DFT results

fergusonite DyNbO4
functional: PBEsol
remark: doubtful: the gap is so narrow that the bands may be crossed or inverted
theoretical bandgap energy: 0.1 eV
experiment: band gap 4.9 eV (monoclinic fergusonite, powder, 300 K, diffuse reflectance)